When Fe3CuPtNi7 (space group Pmmm) is calculated with r²SCAN, the v<sub>L</sub> (polycrystal) is 5.742 km s⁻¹, the polycrystalline shear wave velocity is 3.052 km s⁻¹ and the Debye temperature Θ<sub>D</sub> from the average sound velocity is 450.9 K.
When epsilon-Cu<sub>3</sub>Sn (space group Pmmn) (uniaxial strain ε = +1.2% along [010]) is calculated with r²SCAN, the average volume per atom is 14.1 Å³/atom. Experimentally, unstrained Cu3Sn (Pmmn) has a volume of 14.05 Å³/atom (diffraction).
We ran GGA-PBEsol on SC16 GaAs (space group Pa-3) (ε = +2% along [110], all other strain components zero) and found that its strain energy per atom is 3.145 meV/atom and its applied uniaxial stress (σ > 0 for tension) is 2.404 GPa.
We ran LDA on Sn<sub>2</sub>PtS<sub>3</sub>Se<sub>3</sub> (space group P3m1) and found that its calculated direct band gap is 1.038 eV.
When C<sub>18</sub>H<sub>4</sub>Cl<sub>4</sub>As<sub>4</sub>S<sub>4</sub> (space group P-1) (ε = +3% along [001], all other strain components zero) is calculated with HSE06+D3(BJ) (remark: doubtful), the m<sub>e</sub>* is 3.12 m_0.
We ran MN15 on Mg<sub>2</sub>SnSe<sub>4</sub> (space group Fd-3m) (biaxially strained by +1.6% in the (001) plane) and found that its calculated electronic band gap is 1.98 eV.
We ran SevenNet-0 (machine-learned potential) on GeMnSe<sub>4</sub> (space group C2/m) (remark: doubtful: it includes the strain energy of another functional's geometry) and found that its heat of formation is -0.27 eV per atom.
When KRhSe<sub>2</sub> (space group R-3m) (ε = +2% along [0001], all other strain components zero) is calculated with GGA-PBEsol, the m<sub>e</sub>* is 0.28 m_0.